Simulation summary

1. B$_2$CoNi (P4/mmm): GGA-PBE magnetization M 0.2 μB/atom
2. antifluorite K2ReBr6 (Fm-3m), +2.4% biaxial strain in the (001) plane: r2SCAN meta-GGA (remark: not the ground state) magnetization M 0.3 μB/atom
3. La$_2$RuBiO$_6$ (R3), at 5 GPa: GGA-PBE magnetization M 0.1 μB/atom
4. RuTiO$_4$ (P2$_1$/c): GGA-PBEsol magnetization M 0.1 μB/atom
5. fcc Fe: GGA-PBE (remark: not the ground state) magnetization M 1.1 μB/atom; vs measured: Fe (fcc, Fm-3m): saturation moment per atom = 2.5 μB (film, metastable fcc, epitaxial, high-spin, lattice constant 3.65 A)
6. MnSe (R-3m), -1.5% biaxial strain in the (0001) plane: AM05+U magnetization M 0.0 μB/atom
7. Mn$_2$LaGe$_2$ (I4/mmm), alternating spin-up and spin-down (001) planes: GGA-PBEsol magnetization M 0.0 μB/atom; vs measured: Mn2LaGe2 (I4/mmm): saturation moment per atom = 0.624 μB (single crystal, 10 K, SQUID magnetometry)
8. WVS4 (#164), (0001) in-plane biaxial strain of +1%: PBE+D3(BJ) magnetization M 0.1 μB/atom
9. VMnNaF$_6$ (P4$_2$nm), (001) plane strained biaxially by -0.5%: LAK magnetization M 0.8 μB/atom
10. NiCuRb$_4$F$_8$ (I4/mcm): PBE+U magnetization M 0.2 μB/atom
11. CoLi$_6$Sb$_2$ (P$\bar{6}$2m): DFT-LDA magnetization M 0.1 μB/atom
12. MnLiF$_3$ (Pm$\bar{3}$m): GGA-PBEsol magnetization M 0.0 μB/atom